{"compound": "magnesium zinc oxide (Mg3ZnO4)", "space_group": "#221", "method": "DFT (r2SCAN)", "computed largest spacing between adjacent energy levels near the Fermi level [eV]": 3.000, "computed ε(lowest unoccupied) − ε(highest occupied) [eV]": 3.000}
{"compound": "2H-SnS2", "system": "nanosheet, 1-layer", "method": "DFT (LDA)", "remark": "doubtful: it includes the strain energy of another functional's geometry", "formation energy per atom [eV/atom]": -0.5}
{"compound": "güggenite (Cu2MgO3)", "method": "DFT (PBE)", "remark": "doubtful", "net magnetization [μB per atom]": 0.0}
{"compound": "ZnYAsO", "space_group": "#129", "method": "HSE06@PBE", "computed smallest valence-to-conduction band gap at the same k-point [eV]": 1.929, "lab value": "band gap 1.9 eV (optical)"}
{"compound": "Y2Al3As2", "space_group": "C2/m", "system": "(001) surface, 14.0 Å film", "method": "DFT (PBEsol)", "vacuum work function [eV]": 3.7}
{"compound": "Ga2SbAs", "space_group": "#99", "system": "nanosheet, 3-layer-thick film", "method": "PBE+D3(BJ)", "nearest-neighbor distance averaged over all atoms [Å]": 2.659, "thickness between the outermost atoms [Å]": 13.02, "mean interlayer distance [Å]": 4.858}
{"compound": "SiO2", "system": "thin film exposing the (10-10) face, slab thickness of about 7 Å", "method": "HSE06@PBE", "computed band gap E_g [eV]": 4.0}
{"compound": "Sn2AsBr", "space_group": "Pmn21", "system": "sheet, 2 layers", "method": "rev-vdW-DF2", "nearest-neighbor distance averaged over all atoms [Å]": 2.780, "thickness between the outermost atoms [Å]": 20.80, "mean interlayer distance [Å]": 11.54}